Task: estimate the DFT-r2SCAN result for trigonal InAlWO6 in P-31c, trigonal (+1.2% biaxial strain in the (11-20) plane).
Answer: lattice constant a 5.026 angstrom, cell length c 9.304 angstrom, ρ_calc 6.953 g/cm3, average distance from each atom to its closest neighbor 1.936 angstrom, minimum distance from O to its nearest neighbors 1.892 angstrom and maximum first-shell bond length around oxygen 1.930 angstrom

Q: What does DFT-PBEsol give for RhAuCu4 in Pmmm (remark: doubtful)?
A: The cell length b is 3.450 angstrom.

Q: What does TASK give for monoclinic C7H6P2 in P2_1, monoclinic?
A: The theoretical lowest direct bandgap is 3.025 eV.

Q: What does DFT-r2SCAN give for trigonal CrV2MoN4 in P3m1, trigonal (P3m1 order with 4% unlike pairs)?
A: The volume is 9 Å³/atom.

Q: What does r²SCAN+rVV10 give for cubic manganese ditelluride in Fd-3m, cubic?
A: The magnetic moment is 1.0 μB per atom.

Task: estimate the DFT-PBEsol result for rhombohedral CuBiS2 in R-3m, rhombohedral.
Answer: volume 19 Å³/atom
In experiments on CuBiS2 (Pnma), the volume is 21.85 Å³/atom (diffraction).

Task: estimate the DFT-HSE06 result for Ni3Au2CuSn2 in Pm (+2.4% uniaxial strain along [100]).
Answer: density of electronic states g(E) within roughly 0.2 eV on either side of the Fermi level 0.350 states/eV per atom

Task: estimate the GAM result for tetragonal TaMoCo6 in I4mm, tetragonal.
Answer: volume 12 Å³/atom